Computed values

## bismuth copper selenium oxide (P4/nmm, No. 129)
SCAN results
elastic constant C<sub>33</sub>: 101 GPa
elastic constant C<sub>44</sub>: 26.8 GPa
elastic constant C<sub>66</sub>: 42.9 GPa

## NaCl-type ytterbium(II) selenide
vdW-DF2 results
elastic constant C<sub>33</sub>: 109 GPa
elastic constant C<sub>44</sub>: 26.5 GPa
elastic constant C<sub>66</sub>: 26.5 GPa

## lithium metagallate (Pna2<sub>1</sub>, No. 33)
r²SCAN+D3 results
elastic constant C<sub>33</sub>: 166 GPa
elastic constant C<sub>44</sub>: 53.2 GPa
elastic constant C<sub>66</sub>: 53.5 GPa

## rock salt terbium(III) nitride
LAK results
elastic constant C<sub>33</sub>: 322 GPa
elastic constant C<sub>44</sub>: 126 GPa
elastic constant C<sub>66</sub>: 126 GPa

## wurtzite-derived beryllium silicon nitride
PBEsol results
elastic constant C<sub>33</sub>: 515 GPa
elastic constant C<sub>44</sub>: 154 GPa
elastic constant C<sub>66</sub>: 180 GPa

## wurtzite BeO (P63mc)
HSE06+D3 results
elastic constant C<sub>33</sub>: 521 GPa
elastic constant C<sub>44</sub>: 153 GPa
elastic constant C<sub>66</sub>: 172 GPa
observed: C33 = 494 GPa (bromellite, 298 K), C44 = 147.7 GPa (wurtzite, 298 K, ultrasonic), C66 = 152 GPa (single crystal)

## D03-ordered triiron aluminide
PBEsol results
elastic constant C<sub>33</sub>: 242 GPa
elastic constant C<sub>44</sub>: 158 GPa
elastic constant C<sub>66</sub>: 158 GPa
observed: C44 = 138 GPa (sound velocities)

## Nb<sub>2</sub>CAs MAX phase
HSE06+D3 results
elastic constant C<sub>33</sub>: 430 GPa
elastic constant C<sub>44</sub>: 218 GPa
elastic constant C<sub>66</sub>: 142 GPa

## rock salt silver monochloride
vdW-DF-cx results
elastic constant C<sub>33</sub>: 77.2 GPa
elastic constant C<sub>44</sub>: 3.7 GPa
elastic constant C<sub>66</sub>: 3.7 GPa
observed: C44 = 6.25 GPa (single crystal, 293 K, ultrasonic)

## C15 Cr<sub>2</sub>Zr
rVV10 results
elastic constant C<sub>33</sub>: 252 GPa
elastic constant C<sub>44</sub>: 60.4 GPa
elastic constant C<sub>66</sub>: 60.4 GPa

## chalcopyrite CuGaTe2 (I-42d)
LAK results
elastic constant C<sub>33</sub>: 75.8 GPa
elastic constant C<sub>44</sub>: 36.4 GPa
elastic constant C<sub>66</sub>: 36.3 GPa

## BaB6 (Pm-3m)
HSE06+D3 results
elastic constant C<sub>33</sub>: 428 GPa
elastic constant C<sub>44</sub>: 120 GPa
elastic constant C<sub>66</sub>: 120 GPa

## dhcp lanthanum metal (P6<sub>3</sub>/mmc, No. 194)
PBE+D3 results
elastic constant C<sub>33</sub>: 59.4 GPa
elastic constant C<sub>44</sub>: 15.8 GPa
elastic constant C<sub>66</sub>: 17.8 GPa

## zircon-type dysprosium orthovanadate
revTPSS results
elastic constant C<sub>33</sub>: 314 GPa
elastic constant C<sub>44</sub>: 45.6 GPa
elastic constant C<sub>66</sub>: 16.4 GPa
observed: C66 = 15 GPa

## spinel-type potassium cadmium cyanide
r²SCANh results
elastic constant C<sub>33</sub>: 22.1 GPa
elastic constant C<sub>44</sub>: 2.5 GPa
elastic constant C<sub>66</sub>: 2.5 GPa

## EuIG (Ia-3d, No. 230)
r²SCANh results
elastic constant C<sub>33</sub>: 271 GPa
elastic constant C<sub>44</sub>: 74.1 GPa
elastic constant C<sub>66</sub>: 74.1 GPa
observed: C44 = 76.2 GPa (ultrasonic velocities)